r2SCAN predicts that Ni₂Pd₂Au (#47) (1/1 superlattice) has a calculated energy gap of 0.0 eV.

rSCAN predicts that NiPtAuZn (#123) (1/1 superlattice) (remark: doubtful: it includes the strain energy of another functional's geometry) has a formation energy per atom of -0.2 eV/atom.

PBEsol predicts that YBiO₄ (#15) has a bulk modulus of 136 GPa.

PBEsol predicts that Cs₂LuScTe₄ (#166) (1/1 superlattice) has a me* of 0.54 m_0.

HSE06 gives β-MoGe₂ (#139) a calculated energy gap of 0.0 eV. Experiment gives MoGe2 (phase not stated) a band gap of 0 eV (metallic, no gap).

PET-OMat-S (machine-learned potential) gives CrWB₈ (#10) (1/1 superlattice) a mean atomic volume of 8 A^3/atom.

revTPSS predicts that KNaYb2Se4 (P-6m2) (1 + 1 superlattice) has a hole effective mass (harmonic mean over directions) of 0.473 m_0.

MACE-MPA-0 (machine-learned potential) gives Y₂CuAgO₄ (#187) (1/1 superlattice) a mean atomic volume of 17 A^3/atom.

MS2 gives BaPbTi2O6 (P4mm) (2 + 2 superlattice) (remark: doubtful) a median optical transition energy of 5.631 eV.

r2SCAN gives MgIrZn (#38) a calculated energy gap of 0.0 eV.

r2SCAN predicts that KAuAl₂O₄ (#164) (2/2 superlattice) has a formation energy per atom of -2.2 eV/atom.

PBEsol predicts that Zr2Sc2Co3Ga (P4mm) (2 + 2 superlattice) has a DOS within ~0.4 eV of EF of 0.684 states/eV per atom, a DOS spin polarization near EF of 7.16 %, a largest on-site spin moment of 0.844 μB, a magneto-crystalline anisotropy energy per atom (positive values indicate an easy axis) of -0.001 meV/atom, a uniaxial magnetocrystalline anisotropy constant Ku (positive for easy axis) of -0.014 MJ/m³ and a local orbital moment on the most magnetic species of 0.033 μB.

SOGGA predicts that CsScCdS₃ (#63) has a formation energy per atom of -1.3 eV/atom.

PET-OMat-S (machine-learned potential) predicts that RuPt4Au (Amm2) has a mean atomic volume of 16 A^3/atom.

PBEsol+D3(BJ)+SOC gives Sn6TeSe (Pmmm) (1 + 1 superlattice) (remark: doubtful) a DOS within ~0.4 eV of EF of 0.466 states/eV per atom.

SevenNet-l3i5 (machine-learned potential) predicts that Ca₄AgAuO₆ (#12) (1/1 superlattice) has a mean atomic volume of 14 A^3/atom.

HSE06 predicts that BaCaZrPbO₆ (#12) (2/2 superlattice) has a calculated energy gap of 3.7 eV.

HSE06 predicts that YNi (#194) has a calculated energy gap of 0.0 eV.

rMGGAC gives Co₂Ni₂In₂BiSb (#6) (1/1 superlattice) a DOS within ~0.4 eV of EF of 0.650 states/eV per atom.

r2SCAN predicts that Zn₃Ir₃Co₂ (#59) (2/2 superlattice) has a DOS within ~0.4 eV of EF of 0.622 states/eV per atom, a DOS spin polarization near EF of -11.63 % and a largest on-site spin moment of 1.767 μB.

PBEsol+DMFT gives TiSi2-type TiGe₂ a long-time d-shell moment in the paramagnet (maximum over sites) of 0.085 μB, a maximum equal-time d-shell moment of 1.637 μB and a mass enhancement m*/m of 1.114.

MACE-MPA-0+D3(BJ) (machine-learned potential) gives wurtzite InAs an isotropic shear modulus μ (Hill approximation) of 22.02 GPa, an E_Hill of 58.61 GPa, a c11 of 87.58 GPa, a c12 of 50.25 GPa, a c13 of 32.83 GPa and a c33 of 112.1 GPa. Measurements on InAs (F-43m) find a shear modulus of 29.5 GPa (isotropic average of measured elastic constants) and a Young's modulus of 74 GPa.

MACE-MPA-0 (machine-learned potential) gives MoFeIr2 (P4/mmm) a formation energy per atom of -0.2 eV/atom.

RPA@r2SCAN predicts that Hf2C (P-3m1) has a formation energy per atom of -0.7 eV/atom.